PBE run on SnS2, two-dimensional crystal, uniaxially strained by +4% along a shortest lattice vector, transverse dimensions unchanged finished: computed bandgap = 1.4 eV
LDA run on marcasite FeS2, uniaxially strained by +1.6% along [001] finished: computed bandgap = 0.9 eV
PET-OMat-S (machine-learned potential) run on MnCo (space group Pm-3m) finished: bulk elastic modulus = 166 GPa
MACE-MPA-0+D3(BJ) (machine-learned potential) run on NbAsO5 (space group P4/nmm), uniaxially strained by +2% along [110] finished: volume = 14 Å³/atom
PBE run on Ta2O5 (space group Pmmn), -1.5% biaxial strain parallel to (100) finished: hole effective mass m_h* harmonically averaged over directions = 2.224 m_0, strain energy E_s = 7.183 meV atom⁻¹, mean in-plane normal stress in the tension-positive convention = -5.697 GPa
MS2 run on WNI, two-dimensional crystal, cell parameters taken from WNBr (remark: doubtful) finished: work function φ = 5.0 eV
HSE06@PBE run on CdZn3O4 (space group Amm2), cell parameters taken from MgZn3O4 finished: computed bandgap = 2.0 eV; vs measured: CdZn3O4 (alloy, P63mc): band gap 2.46 eV (film, near-band-edge luminescence)
r²SCAN run on Pb3ZrTi2O9 (space group Cmmm) finished: ΔE_f = -2.6 eV per atom
MACE-MPA-0 (machine-learned potential) run on MnCoPd (space group I4mm) (remark: doubtful: it relaxed to a cell whose proportions differ from the given one's by over 8%) finished: elastic stiffness constant C44 = 94.88 GPa, VRH Poisson's ratio = 0.331, longitudinal wave velocity of the polycrystalline aggregate = 4.644 km/s, transverse wave speed c_T in a polycrystalline solid = 2.334 km/s, Debye temperature (elastic) = 327.9 K
PET-OMat-S (machine-learned potential) run on LaNiGa2 (space group Cmmm), uniaxially strained by +3.6% along [010] finished: strain energy E_s = 8.294 meV atom⁻¹, σ (uniaxial, tension positive) = 3.572 GPa
PBEsol run on Mg6ZnO7 (space group R-3m), uniaxially strained by +2% along [11-20] finished: m_e* = 0.41 m_0
PBEsol run on TiVO4 (space group I-4m2), uniaxially strained by +1.2% along [001] finished: N(E) within ~0.2 eV of E_F = 0.536 states/eV per atom, spin polarisation near the Fermi level = 95.58 %, largest local magnetic moment (spin contribution) = 0.944 μ_B
HSE06@PBE run on SnGeSeTe, two-dimensional crystal, +1.6% uniaxial strain along the shortest lattice vector finished: computed minimum direct band gap = 0.981 eV
PBEsol run on In2GaP3 (space group Cm), cell parameters taken from In2GaAs3 finished: average nearest-neighbor distance ⟨d_NN⟩ = 2.528 Å, ⟨d_NN⟩ (P site, 4-fold coordination) = 2.578 Å
LDA run on Si2GeSn (space group P-4m2), +1% biaxial strain in the (001) plane finished: strain energy E_s = 1.787 meV atom⁻¹, mean in-plane normal stress in the tension-positive convention = 1.218 GPa
PBEsol run on L12 MnPt3 (space group Pm-3m), spins alternating (111) planes finished: net magnetic moment μ = 0.0 μ_B/atom; vs measured: MnPt3 (Cu3Au type, Pm-3m): saturation moment per atom 1.01 μB (0 K, ordered state)